Computed values

1. NbLi3S3Te [R3m, #160], -1% biaxial strain in the (0001) plane: TM (remark: doubtful: the cell isn't fully relaxed) cell volume per atom 27.2 Å³ per atom
2. SnPb2S2Te [P-3m1, #164], at 4 GPa: r2SCAN meta-GGA cell volume per atom 26.6 Å³ per atom
3. delafossite CoPdO2 [R-3m, #166]: PET-OMat-S (machine-learned potential) cell volume per atom 10.5 Å³ per atom
4. SnHgSe [Cmme, #67], +1% biaxial strain in the (001) plane: DFT-LDA cell volume per atom 25.2 Å³ per atom
5. NiAu5 [P4/mmm, #123]: r2SCAN meta-GGA cell volume per atom 16.3 Å³ per atom
6. Cu3AgNi [Imm2, #44], +1.5% biaxial strain in the (001) plane: EAM (force field) cell volume per atom 13.3 Å³ per atom
7. BeCdZn2Te4 [P-4m2]: PET-OMat-S (machine-learned potential) cell volume per atom 29.3 Å³ per atom
8. ordered Ge0.125Si0.875 [Pmm2, #25], +1% uniaxial strain along [001]: MACE-MPA-0 (machine-learned potential) cell volume per atom 20.8 Å³ per atom
9. In2Pd3 [I4/mmm, #139]: PET-OMat-S (machine-learned potential) cell volume per atom 17.5 Å³ per atom
10. LaThN2I [P21/m], at 2 GPa: DFT (PBEsol) cell volume per atom 24.0 Å³ per atom
11. AlKSe2 [I4/mcm, #140]: DFT (PBEsol) cell volume per atom 25.4 Å³ per atom
12. NiLaCa2 [P4mm, #99]: r2SCAN+rVV10 cell volume per atom 30.5 Å³ per atom
13. InLaS3 [Pnma, #62]: mBEEF cell volume per atom 23.8 Å³ per atom
14. In2B3As2Sb3 [Imm2]: DFT (PBEsol) cell volume per atom 21.6 Å³ per atom
15. Cs2O [Fm-3m, #225]: PET-MAD-S 1.6+D3(BJ) (machine-learned potential) cell volume per atom 30.6 Å³ per atom; vs observed: Cs2O (R-3m): volume 33.10 Å³/atom (diffraction)
16. In2CuAgSe4 [I-4, #82], at 4 GPa: PBE0-1/3 cell volume per atom 24.7 Å³ per atom
17. SnGaAlMgAs4 [I-4, #82], at 1 GPa: MACE-MPA-0 (machine-learned potential) cell volume per atom 25.6 Å³ per atom
18. GaPdCaSr [Amm2, #38]: AM05 cell volume per atom 27.0 Å³ per atom
19. GaIn2PSb2 [P3m1, #156]: PET-OMat-S (machine-learned potential) cell volume per atom 30.9 Å³ per atom
20. ordered Zn1.5Cd0.5OS [C2, #5], +3% biaxial strain in the (001) plane: PET-OMAD-S+D3(BJ) (machine-learned potential) cell volume per atom 16.1 Å³ per atom
21. ordered Sc0.2Ga0.2Al0.6N [Imm2, #44]: DFT-LDA cell volume per atom 11.1 Å³ per atom
22. Na2ScPS4 [P2/m]: DFT (PBEsol) cell volume per atom 19.0 Å³ per atom
23. ordered MgS0.2Se0.8 [Immm, #71], at 6 GPa: r2SCAN meta-GGA cell volume per atom 18.4 Å³ per atom
24. RbHS [I4mm, #107]: r2SCAN meta-GGA cell volume per atom 28.9 Å³ per atom
25. ordered Ga0.625In0.375N [P3m1, #156]: DFT (PBEsol) cell volume per atom 12.9 Å³ per atom
26. B2 HgLi: PET-OMAD-S (machine-learned potential) cell volume per atom 17.2 Å³ per atom; vs observed: volume 17.76 Å³/atom (diffraction)
27. ordered CsCuClI0.5Br0.5 [Amm2, #38]: r2SCAN+D4 cell volume per atom 31.5 Å³ per atom
28. RuHf2 [P4/mmm, #123]: r2SCAN meta-GGA cell volume per atom 18.6 Å³ per atom
29. Sc4GaC2Sb [P-6m2]: DFT (PBEsol) cell volume per atom 17.1 Å³ per atom
30. ordered Zr1.5Ti0.5BiP [P3m1, #156]: DFT-LDA cell volume per atom 20.2 Å³ per atom
31. CuAu-ordered InCuS2, -1.5% biaxial strain in the (110) plane: BEEF-vdW cell volume per atom 22.1 Å³ per atom; vs observed: unstrained InCuS2 (I-42d): volume 21.20 Å³/atom (diffraction)
32. alpha-cristobalite GeO2 [P41212], +2.25% uniaxial strain along [100]: HISS cell volume per atom 16.0 Å³ per atom; vs observed: unstrained GeO2 (P42/mnm): volume 9.21 Å³/atom (diffraction)